Within PBEsol, AuCu I is found to have a volume per atom of 14.2 Å3/atom. Measurements on AuCu (P4/mmm) find a volume of 14.39 Å³/atom (diffraction).
Mg5YAg6 (P2/m) was studied in r²SCAN+D3(BJ)+SOC, where its electronic DOS in a window of about ±0.4 eV centered on the Fermi energy equals 0.320 states/eV per atom.
The neutral Sn self-interstitial (Sn(i)) in MgTl2SnTe4 (I-42m) (32-site supercell) was studied in PBEsol, where its calculated energy gap between occupied and unoccupied states equals 0.000 eV.
Within TM, ordered In0.25Ga0.75P0.5Sb0.5 (P-4m2) is found to have a calculated widest band gap in the vicinity of the Fermi level of 0.232 eV and a calculated energy gap between occupied and unoccupied states of 0.232 eV.
The (11-20) face of CrIr (P-6m2) (12.0 Å thick layer) was studied in TM, where its workfunction equals 4.68 eV.
A F substitutional on O (FO) (site 3 of 3) in CuInO3 (R3m) (1-in-21 replacement) was studied in PBEsol, where its substitution energy E_sub equals -1.21 eV.
Within PBEsol, a F substitutional on O (FO) (site 7 of 8) in CaLa3Ti4O12 (Pm) (1-in-24 replacement) is found to have an electronic DOS in a window of about ±0.4 eV centered on the Fermi energy of 0.418 states/eV per atom.
Within HSE06, Si substituting for Ge (site 3 of 3) in ScMn6Ge6 (P6/mmm) (1 in 18) (remark: doubtful: it includes the strain energy of another functional's geometry) is found to have a substitution energy E_sub of -0.06 eV.
tetragonal CeC2 (I4/mmm) was studied in r²SCAN+D4, where its calculated bandgap energy equals 0.00 eV. In experiments on it, the band gap is 0 eV (CaC2 type, metallic, no gap).
The (10-10) face of Pd6AlSn2 (P-62m) (12.1 Å thick layer) was studied in PBEsol, where its workfunction equals 4.71 eV.
The (100) surface of TiVO4 (Pmma) (7.6 Å film) was studied in HSE06 (remark: doubtful: it includes the strain energy of another functional's geometry), where its surface energy equals 0.70 J m-2.
Within r²SCAN+rVV10, an Ag substitutional on Cr (AgCr) in A15 trichromium silicide (1-in-24 replacement) is found to have a substitution energy E_sub of 3.50 eV.